Calculated properties

When L12 PtFe3 is calculated with PBEsol, the electronic DOS in a window of about ±0.2 eV centered on the Fermi energy is 1.082 states/eV per atom, the degree of spin polarisation around EF is -49.59 % and the largest local magnetic moment (spin contribution) is 2.684 Bohr magnetons. As measured, PtFe3 (Pm-3m) has an ordered moment of 2.7 μB (for Fe).
When InGaAsBi in Cm is calculated with PBEsol, the D_calc is 6.527 g/cm3, the average nearest-neighbour interatomic distance is 2.592 Å, the a-axis length is 14.52 Å, the unit-cell edge length b is 4.366 Å, the c-axis length is 7.632 Å and the conventional unit-cell parameter β is 99.90 °.
When HfGeO4 (hafnium germanate) in P-42_1m, #113 (biaxially strained by +2.4% in the (001) plane) is calculated with PBEsol, the a-axis length is 4.725 Å, the c-axis length is 6.042 Å, the D_calc is 7.758 g/cm3, the average nearest-neighbour interatomic distance is 1.937 Å, the shortest Hf–neighbor distance in the first coordination shell is 2.048 Å and the distance from Hf to its farthest first-shell neighbor is 2.092 Å.
We ran PBE on HfZrO4 in I41/a (+3% biaxial strain in the (001) plane) and found that its volume is 11.9 Å^3/atom.
When α-gallium(III) nitride (-0.5% strain applied along the [0001] axis) is calculated with PET-MAD-S 1.6+D3(BJ) (machine-learned potential), the volume is 11.2 Å^3/atom. In experiments on unstrained GaN (P63mc), the volume is 11.52 Å³/atom (diffraction).
When WBiI in P-6m2, #187 is calculated with r2SCAN, the electronic DOS in a window of about ±0.2 eV centered on the Fermi energy is 0.930 states/eV per atom.
When WMo3S8 in P-6m2 is calculated with PBE+D3(BJ), the a-axis length is 3.150 Å, the c-axis length is 24.17 Å, the D_calc is 5.823 g/cm3 and the average nearest-neighbour interatomic distance is 2.402 Å.
We ran r2SCAN on Sb2Se3 in P21/m and found that its mean first-shell distance at the Sb site is 3.072 Å.